First-principles data

Compound & Symmetry & System & Functional & Cell volume per atom [Å3/atom] & observed \\
\hline
TiSiO4 & Cmmm & -0.8% biaxial strain in the (001) plane & rigid-ion Morse (force field) & 9.3 & - \\
Cu2MnSn & Cmcm & -1.5% biaxial strain in the (100) plane & PBEsol & 14.0 & unstrained Cu2MnSn (Fm-3m): volume 14.72 Å³/atom (diffraction) \\
Ga4Cl7 & No. 166 & at p = 6 GPa & r2SCAN & 21.8 & - \\
Mg2MnSe3 & No. 12 & biaxial ε∥ = -1%, (100) plane & PBEsol & 19.5 & - \\
Sn2S3Se & No. 156 & - & vdW-DF-C09 & 22.3 & - \\
Ni2GeSi & No. 26 & +1.5% uniaxial deformation along [100] & MACE-MPA-0 (machine-learned potential) & 12.9 & - \\
AlCu & No. 2 & - & PBE & 14.2 & AlCu (C2/m): volume 14.03 Å³/atom (diffraction) \\
Si3GeO8 & No. 3 & - & LAK & 8.1 & - \\
Ti2NbN3 & No. 139 & biaxial ε∥ = +2.25%, (001) plane & LDA & 9.9 & - \\
MgSnZn2O4 & No. 12 & at p = 4 GPa & PBE+D3(BJ) & 11.4 & - \\
CdHgAsBr & No. 160 & -2.4% uniaxial deformation along [0001] & r2SCAN & 31.3 & - \\
TiGeO4 & Cmmm & - & rigid-ion Morse (force field) & 9.9 & - \\